Simulation summary

| compound | symmetry | system | lab value | method | remark | result |
|---|---|---|---|---|---|---|
| Ge2Bi2Se5 | R3m, rhombohedral | - | - | rev-vdW-DF2 | - | E_form -0.3 eV atom⁻¹ |
| Mn2FeZn | P4/mmm | - | - | vdW-DF-cx | - | calculated electronic band gap 0.0 eV |
| Sn4GeSi3 | R3m, rhombohedral | - | - | r2SCAN | doubtful | density of states within about 0.2 eV of the Fermi energy 0.165 states/eV per atom |
| rhombohedral lanthanum aluminum oxide | R-3c, rhombohedral | -4.5% biaxial strain in the (0001) plane | unstrained LaAlO3 (R-3c): band gap 5.6 eV (single crystal, optical measurement) | PBEsol+D3(BJ) | - | calculated electronic band gap 3.3 eV |
| CuPtF6 | R-3, rhombohedral | - | - | r²SCAN+rVV10 | - | magnetic moment per atom 0.1 μ_B/atom |
| YZrP2 | R-3m, rhombohedral | - | - | optB88-vdW | - | calculated electronic band gap 0.0 eV |
| TaWNb2C4 | P3m1, trigonal | - | - | PBEsol | - | V/N 11 A^3/atom |
| CaMgSe2 | R3m | - | - | LDA | - | V/N 22 A^3/atom |
| SrGaAlS4 | P4/nbm, tetragonal | - | - | vdW-DF3-opt1 | - | mh* (harmonic average over directions) 0.886 m_e |
| zinc-blende mercury(II) telluride | - | -1% uniaxial strain along [110] | - | PBEsol+D3(BJ) | - | E_strain 0.364 meV atom⁻¹; tension-positive uniaxial stress -0.363 GPa |
| Cu2MnSiSe4 | I-42m, tetragonal | on the lattice of Cu2CdSiSe4 | - | r2SCAN | - | calculated electronic band gap 0.9 eV |
| Al6C3Te2S | C2, monoclinic | - | - | r2SCAN | - | V/N 18 A^3/atom |